DFT (LDA) gives rhombohedral AlTa (R$\bar{3}$m) a density of states within about 0.2 eV of the Fermi level of 0.617 states/eV per atom and a mean Fermi velocity of 5.019 10⁵ m/s. Experiment gives WSi2 (MoSi2-type, C11b, I4/mmm) a formation enthalpy of -92 kJ/mol (298 K). DFT (PBE) predicts that WSi2 (Fm-3m) has a formation energy of 0.52 eV/atom. DFT (r2SCAN) gives AgAl3 (P4/mmm) a calculated band gap of 0.00 eV. MACE-MPA-0 (machine-learned potential) gives trigonal C$_3$Ge$_2$Sn$_2$V$_3$ (P3m1) a shear modulus (Hill average) of 21.00 GPa, a Young's modulus (Hill average) of 58.60 GPa, an elastic constant C11 of 117.0 GPa, an elastic constant C12 of 76.61 GPa, an elastic constant C13 of 78.31 GPa and an elastic constant C33 of 145.1 GPa. DFT (PBE) gives orthorhombic Lu$_2$N$_3$Y (Immm) (remark: without LO-TO splitting) a highest zone-center phonon of 498 cm-1. DFT (r2SCAN) predicts that orthorhombic BC$_3$Mo$_6$ (Amm2) has a density of 9.313 g/cm³, a mean distance to the nearest neighbour of 2.264 Å, a lattice constant a of 2.979 Å, a lattice constant b of 8.721 Å, a lattice constant c of 8.544 Å and a mean distance from the Mo site to its first shell of neighbours of 2.498 Å. DFT (PBEsol) predicts that tetragonal Co$_2$P$_2$Sr (I4/mmm) (-0.8% [001] uniaxial strain) has a density of states within about 0.2 eV of the Fermi level of 0.733 states/eV per atom, a spin polarisation near the Fermi level of 28.72 %, a largest spin moment on one atom of 0.332 μB and an energy relative to the unstrained cell of 0.135 meV/atom. PET-OMat-S (machine-learned potential) gives cubic Ba$_2$O$_6$PbTi (Fm$\bar{3}$m) a volume of 14.7 Å³/atom. Experimentally, unstrained RbNiCl3 (P63/mmc) has an ordered moment of 1.3 μB (for Ni, at a low temperature, by neutron scattering). DFT (PBEsol) gives hexagonal perovskite rubidium nickel chloride ((0001) plane strained biaxially by -1%) a largest spin moment on one atom of 1.410 μB, an energy relative to the unstrained cell of 0.950 meV/atom and a mean in-plane stress, positive in tension of -0.476 GPa. DFT (PBE) predicts that rhombohedral HfO$_4$Sn (R$\bar{3}$m) has a lattice constant a of 3.553 Å, a lattice constant c of 18.34 Å, a density of 8.974 g/cm³ and a mean distance to the nearest neighbour of 2.193 Å. DFT (PBEsol) predicts that monoclinic AlIn$_2$N$_4$Sc (P2/m) ((001) plane strained biaxially by -2%) has an energy relative to the unstrained cell of 13.27 meV/atom and a mean in-plane stress, positive in tension of -9.575 GPa. HSE06@PBE predicts that Zn4GeSiO8 (I-4) (+1.2% shear strain between [001] and [100]) has a calculated band gap of 4.24 eV. DFT (PBE) predicts that monoclinic AlCu$_2$InO$_4$ (C2/m) has an electron effective mass of 0.54 m_e. DFT (PBE) predicts that rhombohedral CoCs$_2$F$_6$Na (R$\bar{3}$m) ((0001) plane strained biaxially by +0.5%) has a largest spin moment on one atom of 1.835 μB. DFT (r2SCAN) predicts that tetragonal BrFLi (I4/mmm) (remark: doubtful: it includes the strain energy of another functional's geometry) has a formation energy of -1.84 eV/atom. Experiment gives CuSbS2 (Pnma) a formation enthalpy of -126.9 kJ/mol (powder, 298 K, EMF with a Cu+ solid electrolyte). PBEsol+SOC predicts that rhombohedral CuSbS$_2$ (copper antimony disulfide) (R$\bar{3}$m) has a formation energy of -0.15 eV/atom. DFT (r2SCAN) gives h-boron nitride (P6$_3$/mmc) (+1.6% [1$\bar{1}$00] uniaxial strain) an electron effective mass of 0.54 m_e. In the lab, HfN (Fm-3m) shows a volume of 11.53 Å³/atom (diffraction). PET-OMAD-S (machine-learned potential) gives hexagonal HfN (hafnium nitride) (P6$_3$/mmc) a volume of 11.3 Å³/atom. DFT (LDA) predicts that rocksalt tin selenide (Fm$\bar{3}$m) (-1.5% [001] uniaxial strain) has a lowest optical phonon at the zone centre (negative if imaginary) of 55.54 cm⁻¹. In experiments on Ag2CO3 (P21/m), the volume is 12.57 Å³/atom (diffraction). DFT (PBEsol) gives Ag2CO3 (P21/m) a volume of 12.3 Å³/atom. DFT (PBE) predicts that wurtzite tin carbide has a hole mass (harmonic mean over directions) of 0.213 m_e. rev-vdW-DF2 predicts that hexagonal AlB$_2$N$_3$ (P6$_3$/mmc) has a calculated smallest direct gap of 2.333 eV. r2SCAN+rVV10 gives rhombohedral C$_3$Ge$_2$ (R3m) (-2.25% biaxial strain parallel to (0001), zero out-of-plane strain) a density of states within about 0.2 eV of the Fermi level of 0.114 states/eV per atom, an energy relative to the unstrained cell of 15.92 meV/atom and a mean in-plane stress, positive in tension of -10.40 GPa. DFT (r2SCAN) predicts that monoclinic GaInO$_3$ (Cm) (+1% [010] uniaxial strain) has a hole mass (harmonic mean over directions) of 1.780 m_e. PET-MAD-S 1.6 (machine-learned potential) gives Hf4Al2CN (P-3m1) a bulk modulus of 141 GPa. DFT (PBE) predicts that trigonal C$_3$Mo$_3$Sn$_2$Zr$_2$ (P3m1) (6 GPa) has a density of states within about 0.2 eV of the Fermi level of 0.649 states/eV per atom. rSCAN gives Ni2AuIn3 (Cmmm) (remark: doubtful: it includes the strain energy of another functional's geometry) a formation energy of -0.22 eV/atom. SevenNet-l3i5 (machine-learned potential) predicts that tetragonal CoSi$_4$W (P4/mmm) has a volume of 14.5 Å³/atom. SevenNet-0 (machine-learned potential) gives tetragonal Ge$_2$HfO$_8$Zr (I$\bar{4}$) ((001) plane strained biaxially by -0.75%) an energy relative to the unstrained cell of 1.546 meV/atom and a mean in-plane stress, positive in tension of -3.128 GPa. MEAM (force field) gives hcp titanium ((0001) plane strained biaxially by +1.6%) an energy relative to the unstrained cell of 5.057 meV/atom and a mean in-plane stress, positive in tension of 2.783 GPa. DFT (r2SCAN) gives monoclinic Ge$_6$Se$_7$Sn$_2$Te (Pm) a shortest distance from Se to its first shell of neighbours of 2.566 Å and a longest distance from Se to its first shell of neighbours of 3.264 Å. DFT (LDA) predicts that orthorhombic Hg$_4$PbS$_5$ (Imm2) has a volume of 25.6 Å³/atom.